RbMnSb (P4/nmm, no. 129), under -1.5% of biaxial strain in the (001) plane (on the ordered crystal's own axes) / SCAN / maximum site-projected spin moment: 4.103 μ_B [observed: unstrained RbMnSb (P4/nmm): ordered moment = 4.22 μB (powder, for Mn, 9.9 K, neutron diffraction)]
rhombohedral cesium germanium tribromide, point defect Al_Ge, 1 in 7 / DFT (LDA) / maximum site-projected spin moment: 0.299 μ_B
SiSSe, point defect Bi_Se in a sheet, 1 in 12 / DFT (PBE) / maximum site-projected spin moment: 0.160 μ_B
CrGaS2Br2 (Pmm2, no. 25), two-dimensional structure, 2 layers / hybrid DFT (HSE06) / maximum site-projected spin moment: 3.081 μ_B
GeCr2SiSe6, two-dimensional structure / r2SCAN+rVV10 / maximum site-projected spin moment: 2.966 μ_B
iron(III) antimonate (FeSbO4) (Cmmm, no. 65), neutral point defect V_O (next to 2 Fe and 1 Sb), 24-atom cell / DFT (PBEsol) / maximum site-projected spin moment: 3.672 μ_B
RuNbO4 (F222) / DFT (PBEsol) / maximum site-projected spin moment: 0.159 μ_B
MnZnBr4 (P2/m, no. 10), two-dimensional structure, 1 layer / DFT (LDA) / maximum site-projected spin moment: 4.258 μ_B
V2CoNiSi2 (P-4m2, no. 115) / DFT (LDA) / maximum site-projected spin moment: 0.003 μ_B
KLi4NbO5 (P-1), W substituting for Nb, 1 in 4 / DFT (PBEsol) (remark: doubtful) / maximum site-projected spin moment: 0.349 μ_B
K2TaNbO6 (Pm), Hf substituting for Nb, 1 in 4 / DFT (r2SCAN) / maximum site-projected spin moment: 0.077 μ_B
Cu4InGa3O8 (C2/m, no. 12), neutral point defect V_Ga (site 1 of 2), 32-atom cell / r2SCAN+D4 / maximum site-projected spin moment: 0.242 μ_B
PZT 50/50 (Pb2ZrTiO6) (P4mm, no. 99), point defect N_O (next to 1 Zr), 1 in 24 / DFT (r2SCAN) / maximum site-projected spin moment: 0.546 μ_B
CaMn2Sb2 (P-3m1, no. 164), under -2.4% of biaxial strain in the (0001) plane (on the ordered crystal's own axes) / DFT (LDA) / maximum site-projected spin moment: 3.707 μ_B [observed: unstrained CaMn2Sb2 (P-3m1): ordered moment = 3.46 μB (for Mn, neutron diffraction)]
ε-iron monosilicide (001) surface, 4.4 Å film / optB88-vdW / maximum site-projected spin moment: 2.083 μ_B
PbNiI4 (C2/m, no. 12), two-dimensional structure, 2 layers / rev-vdW-DF2 / maximum site-projected spin moment: 1.246 μ_B